Computed values

PBEsol predicts that TiFeSi2 (space group Fm-3m) has a crystallographic density Dx of 5.327 g/cm³, an average nearest-neighbor distance ⟨dNN⟩ of 2.529 angstrom, a lattice parameter a of 5.842 angstrom and a mean Ti-site bond distance (CN = 8) of 2.529 angstrom.
HSE06 gives Ga6AlN2As5 (space group Cm) (-2.4% uniaxial strain along [010]) a largest Ga–ligand distance in the first coordination shell of 2.442 angstrom and an average transverse strain of 0.588 %.
r2SCAN+rVV10 gives LaOsAl4 (space group Pmma) a density of states within about 0.4 eV of the Fermi energy of 0.386 states/eV per atom.
PBEsol gives MnP-type PdSi (space group Pnma) (+0.75% uniaxial strain along [010]) a mean atomic volume of 14.6 Å³/atom. Experiment gives unstrained PdSi (Pnma) a volume of 14.51 Å³/atom (diffraction).
HSE06 predicts that WRu4NiAl2 (space group R-3m) (-2.4% biaxial strain in the (10-10) plane) has a calculated electronic band gap of 0.00 eV.
HSE06 gives N-Nb2O5 a calculated lowest direct bandgap of 3.611 eV. In experiments on Nb2O5 (orthorhombic T-phase, Pbam), the band gap is 3.42 eV (powder, UV-vis spectroscopy).
r2SCAN gives Co3Al2 (space group P4/mmm) a ΔHf of -0.44 eV/atom.
HSE06 predicts that a nanosheet of InSiTe3 (-1.5% biaxial strain in its plane) has an IP of 5.60 eV.
PBEsol predicts that ordered Hf0.5Zr0.5N (space group P-6m2) (started as P3m1) has a mean atomic volume of 11.6 Å³/atom.
r2SCAN predicts that Pd2MnGa (space group Fm-3m) has a net spin moment of 1.09 μB per atom.
LDA predicts that CdMg2ZnTe4 (space group Pmm2) has a mean atomic volume of 31.7 Å³/atom.
HSE06+D3(BJ) predicts that C28H16N2 (space group C2/c) (remark: doubtful: the cell isn't fully relaxed) has a calculated lowest direct bandgap of 2.233 eV.
PET-OMat-S (machine-learned potential) gives Co10CuRu (space group Cm) a lowest ω_opt(Γ) (< 0 if imaginary) of 107.8 1/cm.
PBEsol gives Ti2CoAl5 (space group C2/m) a lowest ω_opt(Γ) (< 0 if imaginary) of -102.5 1/cm.
PET-OMat-S (machine-learned potential) predicts that Cu7Ru (space group Fm-3m) has a B0 of 155 GPa.
LDA gives BaHfN2O8 (space group P-3m1) (remark: doubtful: it includes the strain energy of another functional's geometry) a ΔHf of -1.68 eV/atom.
PBE0-1/3 predicts that Cu2CaGeTe4 (space group Fmm2) has a calculated electronic band gap of 2.40 eV.
vdW-DF-C09 predicts that Sb4As2TeS3 (space group Cm) (+0.8% uniaxial strain along [010]) (remark: doubtful: the gap is so narrow that the bands may be crossed or inverted) has a calculated electronic band gap of 0.12 eV.
MACE-MPA-0 (machine-learned potential) predicts that Ba4MgO5 (space group I4/m) has a ΔHf of -2.47 eV/atom.
r2SCAN predicts that Y4HfGe3O14 (space group R-3m) has a hole effective mass mh* harmonically averaged over directions of 1.734 m0.
EAM (force field) gives TiWCo9Cu (space group R3m) (+1.5% uniaxial strain along [1-100]) a strain energy per atom of 0.435 meV/atom and a σ (uniaxial, tension positive) of 0.996 GPa.
v2-sregTM gives TiMnCo6 (space group P4/mmm) (+0.5% biaxial strain in the (001) plane) a density of states within about 0.2 eV of the Fermi energy of 1.149 states/eV per atom, a spin polarization near the Fermi level of -22.44 % and a largest on-site spin moment of 1.105 μB.
MACE-MPA-0 (machine-learned potential) predicts that Ba2PtCuSb2 (space group P-6m2) has a mean atomic volume of 29.8 Å³/atom.
LDA predicts that TiPtO4 (space group Cmmm) (remark: doubtful: it includes the strain energy of another functional's geometry) has an energy difference ΔE with respect to the Imm2 phase of -11.39 meV/atom.